First-principles data

PBEsol gives hexagonal LuRu3B2 [P6/mmm, #191] a calculated band-gap energy of 0.00 eV. In the lab, it shows a band gap of 0 eV (a metal, no gap).
PBE predicts that a neutral vacant Mg site (Va_Mg) in orthorhombic ordered Mg0.25Zn0.75O [Amm2, #38] (32-atom supercell) has a calculated largest energy gap near the Fermi level of 1.419 eV and a calculated E_LUMO − E_HOMO of 0.000 eV. In experiments on Mg0.25Zn0.75O (alloy, wurtzite, P63mc), the band gap is 3.8 eV (film, 300 K, optical absorption).
PBE gives rorisite (CaFCl) [P4/nmm] a calculated largest energy gap near the Fermi level of 5.951 eV and a calculated E_LUMO − E_HOMO of 5.951 eV.
PBE gives body-centered cubic gold an a-axis lattice constant of 3.303 Å.
AM05 gives Sn replacing Ga (Sn_Ga) in a sheet of GaAlO3 (1 in every 7 substituted) (remark: doubtful: it includes the strain energy of another functional's geometry) a substitutional energy of 3.22 eV.
PBE gives monoclinic InGa5As3Sb3 [Cm, #8] an atomic volume of 27.8 A^3/atom.
PET-OMAD-S (machine-learned potential) gives the (11-20) surface of Be3HgS2Se2 [R3m] (7.3 Å film) a surface energy σ of 0.24 J/m^2.
PBE predicts that a (111) slab of fcc ruthenium metal (thickness t = 15.4 Å) has a nearest-neighbor distance averaged over all atoms of 2.644 Å, a film thickness measured between the outermost atomic centers of 13.04 Å and a minimum interatomic distance of 2.609 Å.
TPSS gives Zn replacing Co (Zn_Co) in tetragonal CoNiSi4 [P4/mmm, #123] (1 in every 4 substituted) (remark: doubtful: it includes the strain energy of another functional's geometry) a substitutional energy of 3.68 eV.
PBE predicts that monoclinic ordered Ga0.5Al0.5Sb [Cm, #8] has a min. optical phonon freq. at Γ (imag. as negative) of 52.94 cm⁻¹.
optB86b-vdW predicts that a sheet of SnGeSe4 [P2/m] (3 layers) (remark: doubtful) has a density of electronic states g(E) within roughly 0.2 eV on either side of the Fermi level of 0.124 states/eV per atom.
PBE gives a (010) slab of monoclinic HfZrNiP [P2_1/m, #11] (thickness t = 5.4 Å) a surface energy σ of 2.06 J/m^2.
MACE-MPA-0 (machine-learned potential) gives the (11-20) surface of InGaAlSb3 [P3m1] (6.7 Å film) a surface energy σ of 0.42 J/m^2.
SevenNet-l3i5 (machine-learned potential) predicts that Hf2ZrTi3H6 [Pm] has a ΔEf of -0.42 eV/atom.
optB88-vdW predicts that trigonal MgCd2Ag3 [P-3m1, #164] (remark: doubtful: it includes the strain energy of another functional's geometry) has a mixing energy relative to MgAg and CdAg in the Pm-3m structure of -10.38 meV per atom.
LDA gives Bi replacing Ge (Bi_Ge) in trigonal GeSi2 [P-3m1, #164] (biaxially strained by +1% in the (0001) plane ({111} in cubic notation), substituted fraction 1/8) (remark: doubtful: it includes the strain energy of another functional's geometry) a substitutional energy of 1.34 eV.
PBE predicts that a neutral N vacancy (site 2 of 6) in Ga5AlN6 [Cm] (36-atom cell) has a mean outward displacement of first-shell atoms from the defect site of -0.056 Å and a maximum atomic displacement in the host lattice of 0.074 Å.
SevenNet-l3i5 (machine-learned potential) gives a neutral O vacancy (next to 1 Ge) in Zr2GeSiO8 [I-4] (24-atom cell, from the pure elements) an energy of formation of 3.65 eV.
PBEsol gives the (110) surface of MgV2O6 [C2/m] (6.5 Å film) a surface energy σ of 0.48 J/m^2.
r²SCAN gives trigonal SnGe4Si [P3m1, #156] a density of electronic states g(E) within roughly 0.4 eV on either side of the Fermi level of 0.052 states/eV per atom.
AM05 predicts that the (11-20) surface of NaBiTe2 [R-3m] (6.8 Å film) (remark: doubtful: it includes the strain energy of another functional's geometry) has a surface energy σ of 0.45 J/m^2.
PBEsol+D3 gives Al6As5P [Cm] (remark: doubtful) an electron effective mass of 0.31 m₀.
PBEsol gives a (11-20) slab of trigonal ordered Si0.5Ge0.25Sn0.25 [P3m1, #156] (8.2 Å thick hydrogen-passivated film) (remark: doubtful: it includes the strain energy of another functional's geometry) a surface energy referenced to the bulk and molecular H2 of 0.212 J/m^2.
PBEsol gives a neutral vacant In site (Va_In) (next to 4 P) in orthorhombic In6P5As [C222, #21] (24-atom simulation cell, with respect to the elemental phases) (remark: doubtful) an energy of formation of 4.15 eV.
HSE06 gives a (001) film of Rb2CaH4 (about 15 Å thick, with F for the outermost H) a calculated band-gap energy of 3.72 eV.
WC predicts that neutral F at an interstitial site (F_i) in cubic Ga4P3N [P-43m, #215] (32-atom supercell) (remark: doubtful) has a density of electronic states g(E) within roughly 0.4 eV on either side of the Fermi level of 0.162 states/eV per atom.
PBE+D3(BJ) gives a 2D slab of monoclinic MoSSe [Cm, #8] (1-layer) an electron affinity χ of 3.86 eV.
WC predicts that a neutral C vacancy in Nb2C [Pnma] (24-atom cell) has a density of electronic states g(E) within roughly 0.4 eV on either side of the Fermi level of 0.603 states/eV per atom.
PBEsol gives a (110) slab of cubic cesium iodide (CsI) [Fm-3m, #225] (thickness t = 16.7 Å) an ionization energy of 5.18 eV. Experimentally, CsI (Pm-3m) has an ionisation energy of 6.4 eV (photoemission threshold).
PW91 gives La2Pt4Ga3Al3 [P6/mmm] a calculated band-gap energy of 0.00 eV.
AM05 gives monoclinic HgPb2SnS4 [P2/m, #10] (remark: doubtful: it includes the strain energy of another functional's geometry) a mixing energy relative to Pb3SnS4 and Hg3SnS4 in the Cmmm structure of 29.87 meV per atom.
PET-OMat-S (machine-learned potential) predicts that a neutral Zn vacancy in C15 ZrZn2 [Fd-3m] (24-atom cell, Zn-rich) has an energy of formation of 1.77 eV.